Simulation summary

| compound | symmetry | system | functional | result | experiment |
|---|---|---|---|---|---|
| Mg$_3$Cd | I4/mmm | - | r2SCAN, from the optical spectrum | free-carrier plasma frequency ω$_p$ 8.08 eV | - |
| SrCo$_2$SiP | I4mm | - | r2SCAN+rVV10 | density 5.43 g/cm^3; atomisation energy per atom 4.71 eV per atom; Fermi-level density of states 0.422 per eV per atom | - |
| Ta$_2$SbS$_4$ | P$\bar{3}$m1 | - | r2SCAN+rVV10 | α$_{sol}$ (flat surface) 56 %; plasmonic quality factor −ε$_1$/ε$_2$ at 633 nm 0.00; optical reflectance for 633 nm light 34 % | - |
| CuZrN2 | P63/mmc | - | DFT-r2SCAN | formation enthalpy -0.7 eV per atom | - |
| Li$_3$ScAs$_2$ | P$\bar{3}$m1 | - | DFT-r2SCAN | formation enthalpy -1.1 eV per atom | - |
| NiP$_2$ | R$\bar{3}$ | - | DFT-r2SCAN | mean atomic volume 16 A^3/atom | NiP2 (C2/c): volume = 14.59 Å³/atom (diffraction) |
| Sc$_2$GeTe | P$\bar{6}$m2 | - | DFT-r2SCAN | electrical resistivity due to phonon scattering at 300 K in the direction of highest conductivity, calculated with r²SCAN 29.96 micro-ohm cm; resistivity ratio of the least conductive to the most conductive direction at the r2SCAN level 1.78; phonon-limited resistivity at 77 K from the Ziman formula (r2SCAN) 4.39 micro-ohm cm; r2SCAN phonon-limited TCR at 300 K 0.37 % per K; Drude momentum relaxation time at T = 300 K calculated with r²SCAN 32.9 fs; intraband plasma energy at the r2SCAN level 2.06 eV | - |
| MgGe$_2$As$_2$S$_2$ | R$\bar{3}$m | - | r2SCAN+rVV10 | mean atomic volume 22 A^3/atom | - |
| Cs$_2$W$_2$O$_7$ | P$\bar{3}$m1 | - | DFT-r2SCAN | formation enthalpy -2.3 eV per atom | - |
| Li$_{21}$Nb$_3$Rh$_2$Te$_4$ | P4/nmm | wavelength: 633, thickness: 10 | DFT-r2SCAN | yellowness (b*) 8; chroma C* 17; α$_{sol}$ (flat surface) 46 %; T$_{vis}$ (daylight, 10 nm thick film) 66 %; hyperbolic window width ΔE 0.00 eV; ΔR between polarizations at 633 nm 6 points | - |
| K2AgP | Cmcm | - | DD-r2SCANH with spin-orbit coupling | calculated bandgap energy 2.3 eV | - |
| OsSe$_2$ | Pnnm | - | r2SCAN+rVV10 | magnetic moment per atom 0.0 Bohr magnetons per atom | - |
| Mn$_4$FeNi | P4/mmm | - | DFT-r2SCAN | mean atomic volume 13 A^3/atom | - |
| Ho3SbO3 | C2/m | - | DFT-HSE06 | Heyd–Scuseria–Ernzerhof (HSE06) bulk modulus B 111 GPa; shear modulus (HSE06) 51 GPa; HSE06 Young's modulus 134 GPa | - |
| RbGaGe$_2$O$_6$ | Fdd2 | - | DFT-r2SCAN | magnetic moment per atom 0.0 Bohr magnetons per atom | - |
| Ag$_3$HgVO$_4$ | P1 | - | DFT-r2SCAN | calculated bandgap energy 1.6 eV | - |
| AlI$_3$ | P2$_1$/c | - | r2SCAN+rVV10 | formation enthalpy -0.7 eV per atom | formation enthalpy = -315 kJ/mol (298 K) |
| Mg$_2$MnAsN | P4/mmm | - | DFT-r2SCAN | mean atomic volume 15 A^3/atom | - |
| Sr$_2$P$_2$S$_6$ | P2$_1$/c | - | DFT-HSE06 | calculated bandgap energy 4.2 eV | - |
| β-ZrNI | - | - | r2SCAN+rVV10 | r2SCAN BTE coherent share of κ$_{lat}$ at 300 K 1 %; mean relative phonon linewidth at 300 K (dispersion-corrected r2SCAN) 1.3 %; phonon MFP at 50% of cumulative κ$_L$ at 300 K from the Boltzmann transport equation with r2SCAN 70.7 nm; four-phonon scattering fraction for heat-carrying modes at 300 K from the Boltzmann transport equation with r2SCAN 5 % | - |
| NaTaO$_3$ | R$\bar{3}$ | - | DFT-r2SCAN | density 6.53 g/cm^3; decomposition energy ΔE$_d$ (compound minus competing phases) 28 meV atom⁻¹; atomisation energy per atom 6.38 eV per atom | NaTaO3 (perovskite type, Pnma): density = 7.119 g/cm³ (X-ray cell volume) |
| CsAgCl2 | P4/nmm | - | DFT-HSE06 | calculated bandgap energy 3.7 eV | CsAgCl2 (Cmcm): band gap = 4.17 eV (powder, UV-vis absorption) |
| (210)-oriented rock salt PbPo surface | - | - | r2SCAN+rVV10 | surface energy per unit area 0.4 J m-2 | - |
| ThBe$_2$Ge$_2$ | P$\bar{3}$m1 | - | DFT-r2SCAN | density 7.04 g/cm^3; atomisation energy per atom 4.55 eV per atom; Fermi-level density of states 0.134 per eV per atom | - |
| Li2ZnSi | P63/mmc | - | r2SCAN+rVV10 | density 2.88 g/cm^3; decomposition energy ΔE$_d$ (compound minus competing phases) -38 meV atom⁻¹; atomisation energy per atom 2.74 eV per atom; Fermi-level density of states 0.09 per eV per atom | - |
| Ti$_2$TaRe | I4/mmm | - | DFT-r2SCAN | formation enthalpy -0.2 eV per atom | - |
| TiP$_2$S$_6$ | Fdd2 | - | DFT-r2SCAN | density 2.12 g/cm^3; decomposition energy ΔE$_d$ (compound minus competing phases) -49 meV atom⁻¹; atomisation energy per atom 3.94 eV per atom | - |
| LiAlBr4 | I-4 | - | DFT-r2SCAN | formation enthalpy -1.5 eV per atom | - |
| Hg$_3$Ga$_2$Te$_5$Cl$_2$ | Amm2 | - | vdW-DF-cx | magnetic moment per atom 0.0 Bohr magnetons per atom | - |
| LiRu$_2$Ir | P3m1 | - | DFT-r2SCAN | intrinsic (phonon-limited) resistivity along the easy transport direction at 300 K 8.48 micro-ohm cm; ratio of the resistivity along the least conductive direction to that along the most conductive 4.19; phonon-limited resistivity at 77 K from the Ziman formula (r2SCAN) 1.44 micro-ohm cm; r2SCAN phonon-limited TCR at 300 K 0.375 % per K; Drude momentum relaxation time at T = 300 K calculated with r²SCAN 11.0 fs; intraband plasma energy at the r2SCAN level 6.25 eV | - |
| Cs$_2$AgAlP$_2$ | Ibam | - | r2SCAN+rVV10 | mean atomic volume 27 A^3/atom | - |
| Re$_2$P | Pnma | - | DFT-r2SCAN | mean atomic volume 14 A^3/atom | volume = 13.62 Å³/atom (diffraction) |